DFT results

Crystal, Space group, Case, experiment, Theory, Remark, Mean atomic volume [Å3/atom]
orthorhombic Nb₂V₃Ru₃, "Cmmm, no. 65", -, -, PET-OMat-S (machine-learned potential), -, 14.8
rhombohedral NaScTe₂, "R-3m, no. 166", -, -, HSE12, -, 28.8
orthorhombic titanium monoselenide, "Pnma, no. 62", -1.2% biaxial strain in the (001) plane, unstrained TiSe (Pnma): volume = 17.56 Å³/atom (diffraction), DFT-r2SCAN, -, 17.3
B2 strontium sulfide, -, at 4.5 GPa, SrS (Fm-3m) at ambient pressure: volume = 27.26 Å³/atom (diffraction), AFQMC, -, 22.3
Cd3Mg3S2Se4, P3m1, -, -, DFT-HSE06, -, 26.4
rhombohedral In₄AlP₄As, "R3m, no. 160", -2% biaxial strain in the (11-20) plane, -, PET-OMAD-S+D3(BJ) (machine-learned potential), -, 23.6
BaTeP2O8, C2/m, -, -, AM05, -, 15.2
rhombohedral niobium disulfide, "R-3m, no. 166", +1.5% uniaxial strain along [1-100], -, rVV10, -, 20.6
L12 Fe₃Ge, -, -, Fe3Ge (P63/mmc): volume = 12.21 Å³/atom (diffraction), DFT-r2SCAN, -, 12.3
tetragonal TaNbTe, "P4mm, no. 99", -, -, r²SCAN+D3(BJ), -, 21.3
EuAu, Cmcm, -0.8% biaxial strain in the (001) plane, -, DFT-r2SCAN, -, 26.8
tetragonal GaAl₄N₅, "I4/m, no. 87", -4.5% uniaxial strain along [100], -, DFT-PBEsol, -, 8.3
orthorhombic NiCuPt, "Imma, no. 74", at 4.5 GPa, -, DFT-PBEsol, -, 11.9
triclinic Ag₃Ga₂InSeS₅, "P1, no. 1", -, -, DFT-HSE06, -, 23.2
chalcopyrite CdGeP2, I-42d, +1.5% biaxial strain in the (001) plane, unstrained CdGeP2 (I-42d): volume = 22.15 Å³/atom (diffraction), DFT-PBEsol, -, 22.4
orthorhombic MnFe₈Pd₂Ni, "Pmm2, no. 25", -, -, DFT-PBEsol, doubtful, 11.6